In experiments on unstrained Ta2O5 (Pmmm), the volume is 12.73 Å³/atom (diffraction). tantala [Pmmn] ((001) biaxial strain, ε = -0.5%) was studied in PET-OMAD-S (machine-learned potential), where its volume equals 14 Å³ per atom.
As measured, Fe (Im-3m) has a volume of 11.76 Å³/atom (298 K, diffraction). Within DFT (PBE), bcc Fe [Im-3m] is found to have a volume of 11 Å³ per atom.
the Y-Fe compound YFe₂ [P6₃/mmc] ((0001) biaxial strain, ε = +0.75%) was studied in DFT (PBEsol), where its volume equals 15 Å³ per atom.
cadmium manganese telluride (Cd₂MnTe₃) [Cm] (+1% [010] uniaxial strain) was studied in DFT (PBEsol), where its volume equals 32 Å³ per atom.
IrMoO5 [Amm2] (+1.5% biaxial strain in the (001) plane) was studied in MACE-MPA-0 (machine-learned potential), where its volume equals 14 Å³ per atom.
Measurements on unstrained TaRu (P4/mmm) find a volume of 15.37 Å³/atom (diffraction). Within PET-OMAD-S (machine-learned potential), the Ta-Ru compound TaRu [P4/mmm] (+3.6% [100] uniaxial strain) is found to have a volume of 16 Å³ per atom.
Within DFT (r2SCAN), tantalum sulfide (Ta₂S₅) [Cmmm] (under 4.5 GPa) is found to have a volume of 23 Å³ per atom.
Cs₂GeCl₃I₃ [R3m] was studied in DFT (PBEsol), where its volume equals 37 Å³ per atom.
K2Be2AsSb [P-6m2] was studied in DFT (PBE), where its volume equals 26 Å³ per atom.
In experiments on GaP (F-43m), the volume is 20.24 Å³/atom (diffraction). hexagonal gallium(III) phosphide was studied in DFT-LDA, where its volume equals 20 Å³ per atom.
When unstrained KLiTe (P4/nmm) is measured, the volume is 30.12 Å³/atom (diffraction). potassium lithium telluride (KLiTe) [P4/nmm] ((001) biaxial strain, ε = -2%) was studied in SevenNet-l3i5 (machine-learned potential), where its volume equals 30 Å³ per atom.
In experiments on BP (F-43m), the volume is 11.77 Å³/atom (diffraction). zincblende boron phosphide was studied in DFT (r2SCAN), where its volume equals 12 Å³ per atom.
In experiments on K3NaS2O8 (P-3m1) at ambient pressure, the volume is 14.59 Å³/atom (diffraction). Within DFT (PBE), glaserite K₃NaS₂O₈ (under 2.5 GPa) is found to have a volume of 14 Å³ per atom.
Within DFT (PBE), calcium zinc silicide (CaZn₂Si₂) [Imm2] is found to have a volume of 18 Å³ per atom.
Within DFT (PBE), scandium indium gallium oxide (ScInGa₂O₆) [Cm] is found to have a volume of 12 Å³ per atom.
calcium strontium titanium oxide (Ca₂SrTi₃O₉) [Amm2] (-4.5% [100] uniaxial strain) was studied in DFT (PBEsol), where its volume equals 11 Å³ per atom.
HfZr2TiN4 [P4mm] was studied in MACE-MPA-0 (machine-learned potential), where its volume equals 12 Å³ per atom.
Mg₄As₂O₉ [P3̄] (under 6 GPa) was studied in SevenNet-0 (machine-learned potential), where its volume equals 10 Å³ per atom.
Pb₂CGe [Cm] ((100) biaxial strain, ε = -3%) was studied in DFT (PBEsol), where its volume equals 23 Å³ per atom.
Co4NiGe [P-6m2] (at 7.5 GPa) was studied in DFT (r2SCAN), where its volume equals 11 Å³ per atom.
FeMnAsCl [Pmm2] was studied in rev-vdW-DF2, where its volume equals 18 Å³ per atom.
Experiment gives Li2O (Fm-3m) a volume of 8.19 Å³/atom (diffraction). Li2O [Pn-3m] was studied in DFT (PBE), where its volume equals 13 Å³ per atom.
NaMnH3 [Pm-3m] was studied in SevenNet-0 (machine-learned potential) (remark: not the ground state), where its volume equals 9 Å³ per atom.
tantalum niobium phosphide (TaNbP₂) [Pc] was studied in DFT (PBEsol), where its volume equals 16 Å³ per atom.
Experiment gives unstrained MnTiO3 (R-3) a volume of 10.89 Å³/atom (diffraction). Within MACE-MPA-0 (machine-learned potential), manganese(II) titanate [R3c] ((0001) biaxial strain, ε = -0.75%) is found to have a volume of 11 Å³ per atom.
Within DFT (r2SCAN), ZrNb2MoN4 [Cm] (+1% biaxial strain in the (100) plane) is found to have a volume of 11 Å³ per atom.
Within SCAN, LiF₂H [R3̄m] is found to have a volume of 8 Å³ per atom.
When Te (P3121) at ambient pressure is measured, the volume is 33.99 Å³/atom (diffraction). tellurium [P3₁21] (under 4 GPa) was studied in AM05, where its volume equals 29 Å³ per atom.
the Hf-Ta compound HfTa [P4/mmm] was studied in SCAN, where its volume equals 19 Å³ per atom.
TaNb3C2N2 [Pmm2] (-2.25% biaxial strain in the (100) plane) was studied in DFT (PBE), where its volume equals 11 Å³ per atom.
Within DFT (PBEsol), titanium nickel silicide (TiNiSi₂) [P4/mmm] (+2% [001] uniaxial strain) is found to have a volume of 13 Å³ per atom.
Within DFT (PBEsol), hafnium titanium carbide (Hf₃TiC₄) [Pmmm] ((001) biaxial strain, ε = +2%) is found to have a volume of 12 Å³ per atom.